RbCe(SO4)2·H2O (P21/c): calculated and measured properties

Volume
- calculated, r²SCAN+U: 13.57 Å³/atom
- measured: 13.59 Å³/atom (296 K, diffraction)